Formula & Space group & Case & Theory & Remark & Result & measured \\
\hline
hexagonal BaO3Ti & - & chromium on the titanium site (site 1 of 2), substituted fraction x = 1/6 & hybrid DFT (HSE06) & doubtful & theoretical widest gap near the Fermi level 1.618 eV & BaO3Ti (P4mm): band gap = 3.3 eV (n-type) \\
Al2CaSe4 & Cccm & indium on the aluminum site, substituted fraction x = 1/12 & DD-r2SCANH & - & theoretical widest gap near the Fermi level 4.238 eV; theoretical gap between filled and empty levels 4.238 eV & - \\
KCrO2 & C2/m & - & revM11 & - & theoretical widest gap near the Fermi level 10.81 eV; theoretical gap between filled and empty levels 10.81 eV; largest spin moment on one atom 2.943 μB & - \\
KO3Ta & Pm-3m & - & AM05 & - & theoretical widest gap near the Fermi level 2.089 eV; theoretical gap between filled and empty levels 2.089 eV & band gap = 3.5 eV (perovskite, approximate) \\
gahnite (Al2O4Zn) & - & selenium on the zinc site, dopant: Se, 25% & HISS+SOC & - & theoretical widest gap near the Fermi level 4.133 eV; theoretical gap between filled and empty levels 4.133 eV & - \\
wolframite-type MgO4W & P2/c & lanthanum on the tungsten site, substituted fraction x = 1/8 & mBEEF & - & theoretical widest gap near the Fermi level 2.279 eV; theoretical gap between filled and empty levels 0.774 eV & undoped MgO4W (wolframite, P2/c): band gap = 4.06 eV (direct, optical absorption) \\
BeMgP4Si2 & I-4 & indium on the silicon site (site 1 of 2), substituted fraction x = 1/10 & DD-r2SCANH & doubtful: the cells may be in different spin or electronic states, so their differences needn't come from the stated change & theoretical widest gap near the Fermi level 1.766 eV & - \\
In5AlP2As4 & Cm & - & hybrid DFT (HSE06) & - & theoretical widest gap near the Fermi level 0.993 eV; theoretical gap between filled and empty levels 0.993 eV & - \\
FO15Si2Zr6 & P1 & near pair & hybrid DFT (HSE06) & doubtful: a hybrid seldom loses a moment, so this one has probably kept a false state from its start & theoretical widest gap near the Fermi level 4.167 eV; theoretical gap between filled and empty levels 1.012 eV; net spin moment of the cell 0.000 μB; largest spin moment on one atom 0.483 μB & - \\
Al7As5Sb2 & I-4m2 & phosphorus on the antimony site, substituted fraction x = 1/4 & DFT (PBEsol) & - & theoretical widest gap near the Fermi level 0.895 eV; theoretical gap between filled and empty levels 0.895 eV & - \\
AgCl6CsSn & P312 & neutral copper interstitial defect, 27-atom supercell & revM11 & doubtful & theoretical widest gap near the Fermi level 6.094 eV & - \\
MgZnSSe & Pm & Ga substituting for Zn (next to 1 S and 3 Se), 12.5% Ga & DFT (LDA) & doubtful: the moment doesn't fit the electron count, so bands are partly filled on this k-mesh & theoretical widest gap near the Fermi level 1.383 eV; theoretical gap between filled and empty levels 0.000 eV & - \\
CaGe2O5 & P-1 & - & AM05 & - & theoretical widest gap near the Fermi level 2.815 eV; theoretical gap between filled and empty levels 2.815 eV & - \\
BiI6Na2Tl & R3 & neutral thallium antisite on the sodium site (site 2 of 2), 30-atom supercell & hybrid DFT (HSE06) & - & theoretical widest gap near the Fermi level 2.781 eV; theoretical gap between filled and empty levels 2.781 eV & - \\
Cd2F5K & Immm & - & r2SCAN+rVV10 & - & theoretical widest gap near the Fermi level 4.066 eV; theoretical gap between filled and empty levels 4.066 eV & - \\
Na3Ca3InP4 & P63mc & - & DSH & - & theoretical widest gap near the Fermi level 2.015 eV; theoretical gap between filled and empty levels 2.015 eV & - \\
Ag2BaMgO8V2 & P-3 & zirconium on the vanadium site, dopant: Zr, 16.7% & r2SCAN+D3(BJ) & - & theoretical widest gap near the Fermi level 2.876 eV; theoretical gap between filled and empty levels 0.000 eV & - \\
F5LiTl4 & I4/m & - & DFT (r2SCAN) & - & theoretical widest gap near the Fermi level 2.740 eV; theoretical gap between filled and empty levels 2.740 eV & - \\
AlN2Y & P-4m2 & neutral missing yttrium atom, 32-atom supercell & DFT (LDA) & doubtful: the moment doesn't fit the electron count, so bands are partly filled on this k-mesh & theoretical widest gap near the Fermi level 0.880 eV; theoretical gap between filled and empty levels 0.000 eV & - \\
LiO & C2/m & magnesium on the lithium site, dopant: Mg, 12.5% & hybrid DFT (HSE06) & - & theoretical widest gap near the Fermi level 2.877 eV; theoretical gap between filled and empty levels 2.877 eV; net spin moment of the cell 1 μB; largest spin moment on one atom 0.501 μB & undoped LiO (P63/mmc): optical gap = 3.0 eV (powder, 295 K, UV/Vis diffuse reflectance) \\
Cl6OSr4 & P63mc & neutral missing chlorine atom (4-fold site), 44-atom supercell & r2SCAN+D4 & - & theoretical widest gap near the Fermi level 3.437 eV; theoretical gap between filled and empty levels 1.009 eV & - \\
B2K3O6Y & Pnnm & aluminum on the boron site, dopant: Al, 12.5% & hybrid DFT (HSE06) & - & theoretical widest gap near the Fermi level 4.471 eV; theoretical gap between filled and empty levels 4.471 eV & - \\
AlGa2InSb4 & I-4 & - & DFT (r2SCAN) & - & theoretical widest gap near the Fermi level 0.663 eV; theoretical gap between filled and empty levels 0.663 eV & - \\
AgCaLaSe3 & P21/m & - & SCAN0 & - & theoretical widest gap near the Fermi level 2.528 eV; theoretical gap between filled and empty levels 2.528 eV & - \\
CaFeOSe & P21 & neutral missing selenium atom, 32-atom supercell & HISS & - & theoretical widest gap near the Fermi level 2.287 eV; theoretical gap between filled and empty levels 2.287 eV; net spin moment of the cell 0.000 μB; largest spin moment on one atom 3.402 μB & CaFeOSe (Pnma): optical gap = 1.83 eV (taking the gap as indirect, at room temperature, by optical absorption, on a single crystal) \\
scheelite-type MoO4Sr & I41/a & magnesium on the strontium site, substituted fraction x = 1/4 & HISS & - & theoretical widest gap near the Fermi level 6.110 eV; theoretical gap between filled and empty levels 6.110 eV & - \\
Al2GaInN4 & Pm & neutral missing nitrogen atom (site 1 of 8), 32-atom supercell & RS-DDH & doubtful: the moment doesn't fit the electron count, so bands are partly filled on this k-mesh & theoretical widest gap near the Fermi level 2.500 eV; theoretical gap between filled and empty levels 0.000 eV; net spin moment of the cell 0.750 μB; largest spin moment on one atom 0.038 μB & - \\
Be2F5Rb & C2 & cesium on the rubidium site, dopant: Cs, 12.5% & DD-r2SCANH & - & theoretical widest gap near the Fermi level 13.62 eV; theoretical gap between filled and empty levels 13.62 eV & - \\
Ca2Al2O5 & Ima2 & Na substituting for Al (4-fold site), 1 in 8 & ωB97X & doubtful: the moment doesn't fit the electron count, so bands are partly filled on this k-mesh & theoretical widest gap near the Fermi level 3.648 eV; theoretical gap between filled and empty levels 0.000 eV; net spin moment of the cell 1.5 μB; largest spin moment on one atom 0.568 μB & - \\
HgSe2Zn & P-4m2 & neutral missing selenium atom, 32-atom supercell & r2SCAN0 & - & theoretical widest gap near the Fermi level 2.490 eV; theoretical gap between filled and empty levels 2.490 eV & - \\
Cu2MnS4Si & I-42m & - & DSH & - & theoretical widest gap near the Fermi level 3.211 eV; theoretical gap between filled and empty levels 3.211 eV; largest spin moment on one atom 4.576 μB & Cu2MnS4Si (Pmn21): ordered moment = 4.1 μB (for Mn, give or take 0.1, at 2 K, by neutron diffraction, on a powder) \\
monoclinic LaO4Ta & - & tin on the tantalum site, dopant: Sn, 12.5% & DFT (PBEsol) & doubtful: the moment doesn't fit the electron count, so bands are partly filled on this k-mesh & theoretical widest gap near the Fermi level 3.614 eV; theoretical gap between filled and empty levels 0.000 eV & - \\